First-principles data

crystal; symmetry; system; theory; volume per atom [Å3/atom]; experiment
IrNi3GeSi3; Pm; -; PET-OMat-S (machine-learned potential); 13.2; -
niobium tungsten molybdenum silicide NbW2MoSi8; Cmmm; under biaxial strain of -1.5% in the (100) plane; PET-OMat-S (machine-learned potential); 13.6; -
GeSi2N4; P21/m; under biaxial strain of +1.6% in the (001) plane; PET-MAD-S 1.6 (machine-learned potential); 11.2; -
rock-salt CdTe; Fm-3m; -; DFT (r2SCAN); 28.1; CdTe (F-43m): volume 34.01 Å³/atom (diffraction)
CdSe (cadmium(II) selenide); Fm-3m; [111] axis strained uniaxially by +2.4%; SCAN; 23.2; unstrained CdSe (P63mc): volume 28.05 Å³/atom (diffraction)
HgF2; Fm-3m; -; DFT (r2SCAN); 14.2; volume 14.17 Å³/atom (diffraction)
potassium bismuth oxide KBiO2; R-3m; under 7.5 GPa pressure; PET-OMat-S (machine-learned potential); 16.4; KBiO2 (C2/c) at ambient pressure: volume 18.92 Å³/atom (diffraction)
ordered Ge0.875Si0.125; P3m1; -; PET-OMat-S (machine-learned potential); 23.4; -
ordered Sn0.375Si0.625; R3m; under biaxial strain of -2% in the (0001) plane; PET-OMat-S (machine-learned potential); 25.1; -
K2HfF6; C2/c; -; DFT-LDA; 13.2; -
spinel MgGa2O4; Fd-3m; -1% biaxial strain in the (001) plane; PET-OMAD-S (machine-learned potential); 10.4; -
intermetallic Fe2PtNi9; P4/mmm; under biaxial strain of +3% in the (100) plane; DFT (PBEsol); 11.2; -
intermetallic Pd2CuSn; Pmm2; -; DFT (PBEsol); 15.1; -
Sr2LaMn3O7; Pmmm; -; PBE+U; 14.5; -
yttrium scandium gallium nitride YSc4GaN6; P4mm; under 9 GPa pressure; DFT (PBEsol); 11.1; -
zirconium molybdenum nitride ZrMoN2; R-3m; under 20 GPa pressure; DFT (PBEsol); 10.1; -